| Formula | Space group | Method | Remark | Visible light transmittance of a 10 nm metal film (DMFT) [%] | PM-phase bandgap E$_g$ in the DMFT calculation of optical spectra [eV] | Ratio of DMFT to DFT optical spectral weight up to 0.5 eV [%] | DMFT absorption coefficient at 5000 nm [per μm] | DMFT-calculated reflectivity R at λ = 5000 nm [%] | Solar absorptance α$_s$ of a planar surface (DMFT) [%] | expt. |
|---|---|---|---|---|---|---|---|---|---|---|
| TbMn6Ge6 | P6/mmm | r²SCAN+DMFT at 600 K with a fixed double counting | 4f levels left out | 23 | 0.0 | 54 | 23.0 | 80 | 46.4 | - |
| cubic Laves phase ScCo$_2$ | - | r²SCAN+DMFT at 600 K with a fixed double counting | - | 21 | 0.0 | 102 | 27.8 | 84 | 34.9 | band gap = 0 eV (MgCu2 type, a metal, no gap) |
| NdThCo$_4$ | #47 | r²SCAN+DMFT at 600 K with a fixed double counting | 4f levels left out | 16 | 0.0 | 95 | 17.2 | 75 | 36.9 | - |
| Fe$_2$MnAl | #139 | r²SCAN+DMFT at 600 K with a fixed double counting | - | 22 | 0.0 | 63 | 28.7 | 84 | 36.2 | - |
| Rh2FeSn | I4/mmm | r²SCAN+DMFT at 600 K with a fixed double counting | - | 22 | 0.0 | 121 | 27.4 | 83 | 38 | - |
| Nb2Mn3Al | P63/mmc | r²SCAN+DMFT at 600 K with a fixed double counting | - | 16 | 0.0 | 83 | 27.8 | 84 | 35.2 | - |
| SmFe2Ge2 | I4/mmm | r²SCAN+DMFT at 600 K with a fixed double counting | 4f levels left out | 29 | 0.0 | 71 | 22.2 | 79 | 48.6 | band gap = 0 eV (metallic, no gap) |
| Fe$_3$CoAl$_4$ | #123 | r²SCAN+DMFT at 600 K with a fixed double counting | - | 33 | 0.0 | 58 | 29.5 | 85 | 47.1 | - |
| Mn$_5$Fe$_5$Ga$_2$ | #12 | r²SCAN+DMFT at 600 K with a fixed double counting | - | 21 | 0.0 | 59 | 28.1 | 84 | 35.3 | - |
| B2 CoGa | Pm-3m | r²SCAN+DMFT at 600 K with a fixed double counting | - | 39 | 0.0 | 84 | 32.6 | 91 | 48.6 | - |
| antiperovskite Fe$_3$RhN | - | r²SCAN+DMFT at 600 K with no U on the anions and a fixed double counting | - | 27 | 0.0 | 80 | 37.0 | 88 | 30.5 | - |
| LaMn$_2$Ni$_3$ | #191 | r²SCAN+DMFT at 600 K with a fixed double counting | - | 22 | 0.0 | 58 | 25.7 | 82 | 35.7 | - |
| Fe$_7$Ir | #229 | r²SCAN+DMFT at 600 K with a fixed double counting | - | 17 | 0.0 | 59 | 38.3 | 88 | 28.3 | - |
| ZrCoGa | #189 | r²SCAN+DMFT at 600 K with a fixed double counting | - | 16 | 0.0 | 91 | 25.2 | 83 | 44.5 | - |
| TbHoFe4 | F-43m | r²SCAN+DMFT at 600 K with a fixed double counting | 4f levels left out | 22 | 0.0 | 103 | 28.0 | 84 | 36 | - |
| Zr$_3$TaFe$_8$ | #160 | r²SCAN+DMFT at 600 K with a fixed double counting | - | 14 | 0.0 | 93 | 28.6 | 84 | 32.9 | - |
| KFe$_2$As$_2$ | #139 | r²SCAN+DMFT at 600 K with no U on the anions and a fixed double counting | as a metal, which may be false | 45 | 0.0 | 74 | 16.5 | 70 | 57 | band gap = 0 eV (a metal, no gap) |
| Mn$_7$GeN$_2$ | #123 | r²SCAN+DMFT at 600 K with no U on the anions and a fixed double counting | - | 24 | 0.0 | 57 | 22.0 | 80 | 41.9 | - |
| FeGa | #123 | r²SCAN+DMFT at 600 K with a fixed double counting | - | 29 | 0.0 | 59 | 30.8 | 86 | 47.6 | - |
| Mn4Fe2Ga3 | P-3m1 | r²SCAN+DMFT at 600 K with a fixed double counting | - | 23 | 0.0 | 62 | 22.2 | 80 | 43.1 | - |